Calculated properties

With TM, we obtain for rhombohedral MgCd6Se3Te4 in #160 a theoretical energy gap of 0.50 eV.
Calculations on tetragonal LaBa3 in #123 with DFT (LDA) yield a theoretical energy gap of 0.00 eV.
With hybrid DFT (HSE06), we obtain for orthorhombic SnAg2SeTe2 in #36 a theoretical energy gap of 0.53 eV.
With optB88-vdW, we obtain for tetragonal TaMgGe in #129 a theoretical energy gap of 0.00 eV.
With DFT (r2SCAN), we obtain for monoclinic La4Se3SCl4 in #6 (+1.2% equibiaxial strain in (001)) a theoretical energy gap of 1.77 eV.
With HISS, we obtain for hexagonal CuSrSi in #194 a theoretical energy gap of 0.00 eV.
With CAM-B3LYP, we obtain for vacancy-ordered double perovskite PbCs2Cl6 a theoretical energy gap of 5.65 eV.
Calculations on Au2GeS3 in Cc with GW (G0W0@r²SCAN) yield a theoretical energy gap of 0.88 eV.
With PBE0, we obtain for triclinic Zn2HgCdSe3Te in #1 a theoretical energy gap of 1.88 eV.
Calculations on 3R-MoSe2 (-2% [11-20] uniaxial strain) with r²SCAN+D3(BJ) yield a theoretical energy gap of 1.02 eV. When MoSe2 (3-layer polytype, R3m) is measured, the optical gap is 1.4 eV (nanostructure, 2 layers, 4 K, photoluminescence).
With PBEsol+D3(BJ), we obtain for rhombohedral AlCdSbTe in #160 a theoretical energy gap of 0.87 eV.
With DFT-PBEsol, we obtain for orthorhombic AlMn2Sc2 in #71 a theoretical energy gap of 0.00 eV.
Calculations on GaAlN2 in R-3m (at 9 GPa) with CAM-B3LYP yield a theoretical energy gap of 7.10 eV.
Calculations on TlCu2InCl6 in R-3 with evGW0@r²SCAN yield a theoretical energy gap of 3.27 eV.
Calculations on trigonal Ga3InSc2N6 in #164 with hybrid DFT (HSE06) yield a theoretical energy gap of 2.65 eV.
With DFT-PBEsol, we obtain for trigonal Zn2Rh3Sb in #164 (+3% [11-20] uniaxial strain) a theoretical energy gap of 0.00 eV.